Computed values

## Zr3Ag (Pm-3m), -0.5% biaxial strain in the (001) plane
EAM (force field) results
volume: 22 Å³/atom
measured: unstrained Zr3Ag (P4/mmm): volume = 20.78 Å³/atom (diffraction)

## MnP-type NiSi (Pnma), +1.6% biaxial strain in the (001) plane
PBEsol results
volume: 12 Å³/atom
measured: unstrained NiSi (Pnma): volume = 12.09 Å³/atom (diffraction)

## BVCGe (#160)
LDA results
volume: 11 Å³/atom

## Pd (#225)
PBE results
volume: 15 Å³/atom
measured: volume = 14.71 Å³/atom (diffraction)